Computed values

Sc2YN3 [C2/m]
functional: DFT (PBE)
formation energy: -1.80 eV per atom

O9 Pb3 Ti2 Zr1 [Cmm2], +2.25% [010]/[100] shear strain
functional: r2SCAN+rVV10
computed band gap: 2.56 eV

C2 Cu3 Ru3 Sc2 [P4̄m2]
functional: r2SCAN meta-GGA
computed band gap: 0.00 eV

Fe2CoNi [P3m1]
functional: EAM (force field)
remark: without LO-TO splitting
highest zone-center phonon frequency: 291 cm⁻¹

F1 K1 [Fm3̄m], P = 8 GPa
functional: MS2
mean electron effective mass: 0.53 electron masses

Al2PSb [P4/mmm], at 3 GPa
functional: PET-OMAD-S (machine-learned potential)
volume: 19.0 Å³ per atom

ReO3-type WO₃
functional: DFT (PBEsol)
volume: 13.8 Å³ per atom
experiment: WO3 (P21/c): volume = 13.24 Å³/atom (diffraction)

Nb1 Re1 S4, 2D form, +1.6% in-plane biaxial strain
functional: DFT (PBEsol)
ionization potential: 5.70 eV

FePdNi2 [R3m], -1% uniaxial strain along [0001]
functional: DFT (PBEsol)
computed band gap: 0.00 eV

Fe1 Ni1 Pd1 Pt1 [Pmmm]
functional: DFT (PBE)
net magnetic moment: 1.19 μB per atom

S6 Sn2 Zr1, 2D form
functional: PW91
computed smallest direct gap: 1.311 eV

BaCaFe2O6 [P4/mmm], spins ferromagnetic
functional: RPBE
net magnetic moment: 0.73 μB per atom

Au3 Cu4 [Imm2], (001)-plane biaxial strain: -2%
functional: DFT (PBEsol)
longest distance from Cu to its first shell of neighbours: 3.024 Å

ordered LaAl₁.₅In₀.₅ [Pmm2], (001)-plane biaxial strain: +2%
functional: DFT (PBEsol)
volume: 25.1 Å³ per atom

O6 Pb1 Sr2 Ti1 [I4/m]
functional: SevenNet-0 (machine-learned potential)
energy relative to the P4mm structure: -6.25 meV/atom

CaCdAsI [Pmm2]
functional: HSE06@PBE
computed band gap: 1.72 eV

N5 Ti3 V2 [R3̄m], P = 10 GPa
functional: DFT (PBEsol)
remark: doubtful
density of states within about 0.2 eV of the Fermi level: 0.472 states/eV per atom

Mg3Au [P63/mmc]
functional: DFT (PBEsol)
volume: 19.9 Å³ per atom
experiment: volume = 19.72 Å³/atom (diffraction)

As4 Re5 [I4/m]
functional: DFT (PBE)
formation energy: 0.12 eV per atom

Ir1 Mn3 [P6₃/mmc], [11̄00] axis strained uniaxially by +1.5%
functional: SevenNet-0 (machine-learned potential)
volume: 11.8 Å³ per atom

Hf1 O6 Sr2 Zr1 [I4/m], (001)-plane biaxial strain: -0.5%
functional: DFT-LDA
hole mass (harmonic mean over directions): 2.304 m_e

Cd2Ta2O7 [Fd-3m], +3% biaxial strain in the (110) plane
functional: DFT (PBEsol)
volume: 13.3 Å³ per atom
experiment: unstrained Cd2Ta2O7 (Fd-3m): volume = 12.71 Å³/atom (diffraction)

C2 Cr1 Ti1 [R3̄m], (112̄0)-plane biaxial strain: +1.6%
functional: DFT-LDA
density of states within about 0.2 eV of the Fermi level: 0.490 states/eV per atom
mean Fermi velocity: 2.780 10⁵ m/s

Ge1 I2 La1 Y1 [R3m]
functional: PBE+D3(BJ)
computed band gap: 0.23 eV